First-principles data

We ran r²SCAN on a (100)-oriented surface of Y-Rh-Zn compound Y2Rh2Zn (C2/c, monoclinic) (4.8-Å-thick slab) and found that its surface energy γ is 1.31 J/m².
When substitutional W on the Ti site in MoSi2-type Ti2Pd (I4/mmm, tetragonal) (1-in-18 replacement) is calculated with MACE-MPA-0 (machine-learned potential), the energy of substitution is 1.15 eV.
When Co3Pt4Cu (P4/mmm) is calculated with r²SCAN, the DOS within ~0.2 eV of EF is 0.691 states/eV per atom, the near-EF spin polarization is -54.70 % and the max. atomic spin moment ms is 2.200 μB.
We ran HSEsol on a (100)-oriented surface of Sc-Co compound Sc5Co (C2/m, monoclinic) (20.3-Å-thick slab) and found that its calculated band gap Eg is 0.00 eV.
When PbSn3Se4 (lead tin selenide) (Pm, monoclinic) is calculated with rev-vdW-DF2, the volume is 27.3 Å³ per atom.
When the (11-20) surface of YScAsTe (R3m) (10.0 Å film) is calculated with HSEsol, the calculated band gap Eg is 0.00 eV.
We ran SevenNet-l3i5 (machine-learned potential) on a neutral Se vacancy (site 2 of 2) in a sheet of ordered HfS1.5Se0.5 (vs. pure elements, 36 atoms/cell) and found that its formation energy is 1.95 eV.
When a two-dimensional (2D) nanosheet of TaSnPtS6 (tantalum tin platinum sulfide) (Cm, monoclinic) (1 monolayer) is calculated with HSEsol (remark: doubtful), the workfunction is 5.35 eV.
We ran HSE06+D3(BJ) on substitutional S on the Se site (next to 1 Bi and 2 Sb) in Bi3Sb3Se2Te7 (Cm, monoclinic) (1-in-6 replacement) and found that its calculated widest gap in the density of states around EF is 0.592 eV and its calculated energy separation between the highest filled and lowest empty states is 0.592 eV.
We ran r²SCAN+D3(BJ) on Sc substituting for Zr in Cs2ZrO3 (Cmcm) (1 in 6) and found that its net spin magnetic moment per cell is 1 μB and its max. atomic spin moment ms is 0.680 μB.
We ran GGA-PBEsol on the (100) PuSbTe surface (P4/nmm, tetragonal) (4.3-Å-thick slab) and found that its workfunction is 4.89 eV.
We ran Stillinger-Weber (force field) on the (010) surface of HgZn4S3Se2 (Imm2) (7.9 Å film) and found that its surface energy γ is 0.96 J/m².
When TaNb5C3 (tantalum niobium carbide) (R3, rhombohedral) is calculated with r²SCAN, the lattice constant a is 5.420 Å and the lattice constant c is 14.93 Å.
When the (110) surface of MoPt2Ag (P4/mmm) (7.9 Å film) is calculated with HISS+SOC, the calculated band gap Eg is 0.00 eV.
When vacancy-ordered double perovskite K2RuBr6 is calculated with PBEsol+DMFT, the largest long-lived d-shell local moment in the paramagnetic state is 1.760 μB and the maximum instantaneous local moment of a d shell is 2.151 μB.
We ran HSE on the Ti-Nb-Ru compound TiNbRu2 (P4/mmm, tetragonal) and found that its DOS within ~0.2 eV of EF is 0.591 states/eV per atom.
We ran LDA on HfZrN2 (P-6m2) and found that its heat of formation is -2.16 eV per atom.
When the (010) CdZn4Se4Te surface (Imm2, orthorhombic) (6.2-Å-thick slab) is calculated with PET-MAD-S 1.6 (machine-learned potential), the surface energy γ is 0.43 J/m².
When SrAs3 (strontium arsenide) (C2/m, monoclinic) is calculated with HSE, the DOS within ~0.4 eV of EF is 0.043 states/eV per atom.
When WMoSSe3 (P2_1/m, monoclinic) is calculated with LDA (remark: doubtful: it includes the strain energy of another functional's geometry), the heat of formation is -0.76 eV per atom.
When Ga substituting for In (site 3 of 5) in In5AlN5As (P1) (1 in 10) is calculated with r²SCAN+D3(BJ), the DOS within ~0.4 eV of EF is 0.063 states/eV per atom.
We ran HSE on Co21Ga2B6 (Fm-3m) (remark: doubtful: the cells may be in different spin or electronic states, so their differences needn't come from the stated change) and found that its DOS within ~0.4 eV of EF is 0.324 states/eV per atom, its near-EF spin polarization is -32.68 % and its max. atomic spin moment ms is 2.296 μB.
We ran r²SCAN+SOC on Zr3NbTa2Au4 (Amm2) and found that its DOS within ~0.4 eV of EF is 0.775 states/eV per atom.
When BN (P-6m2, hexagonal) is calculated with rev-vdW-DF2, the VRH shear modulus G is 96.24 GPa, the polycrystalline Young's modulus (Hill) is 235.0 GPa, the c11 is 889.1 GPa, the c12 is 201.7 GPa, the c13 is -0.59 GPa and the c33 is 36.71 GPa. In experiments on BN (hexagonal, P63/mmc), the Young's modulus is 35 GPa (ceramic, hot-pressed, perpendicular direction). In experiments on BN (zincblende, F-43m), the shear modulus is 399 GPa (single crystal, Brillouin scattering).
We ran GGA-PBEsol on a (100)-oriented surface of Au-In-Sn compound Au6In2Sn (C2/m, monoclinic) (8.7-Å-thick slab) and found that its calculated band gap Eg is 0.00 eV.
When a (11-20)-oriented surface of Cd2HgS3 (cadmium mercury sulfide) (P3m1, trigonal) (8.3-Å-thick slab) is calculated with WC, the CBM depth below vacuum is 4.60 eV.
When NbNiGe (niobium nickel germanide) (I4/mmm, tetragonal) is calculated with r²SCAN, the lattice constant a is 3.634 Å, the lattice constant c is 12.95 Å, the volumetric mass density is 8.709 g/cm³, the mean distance to the closest neighbouring atom is 2.488 Å and the shortest nearest-neighbor distance is 2.406 Å.
When a neutral Ni vacancy (next to 8 Al, 2 Co and 4 Ni) in Ir-Co-Ni-Al compound IrCo2Ni2Al5 (P4mm, tetragonal) (vs. pure elements, 40 atoms/cell) is calculated with GGA-PBEsol, the formation energy is 1.35 eV.
We ran HSE on substitutional Rh on the Li site in ferroelectric LiTaO3 (R3c, rhombohedral) (1-in-8 replacement) and found that its calculated widest gap in the density of states around EF is 2.522 eV, its calculated energy separation between the highest filled and lowest empty states is 2.522 eV, its net spin magnetic moment per cell is 2 μB and its max. atomic spin moment ms is 1.673 μB. In experiments on undoped LiTaO3 (R3c), the band gap is 4.7 eV.
We ran r²SCAN+rVV10 on tetragonal YC2 (I4/mmm) and found that its DOS within ~0.4 eV of EF is 0.247 states/eV per atom.
We ran HISS on CaMg2P2O8 (P-3, trigonal) and found that its effective mass of electrons is 0.53 m₀.
When a (110)-oriented surface of Zr-Zn-Al compound Zr4Zn3Al (P4/mmm, tetragonal) (8.6-Å-thick slab) is calculated with r²SCAN, the workfunction is 3.84 eV.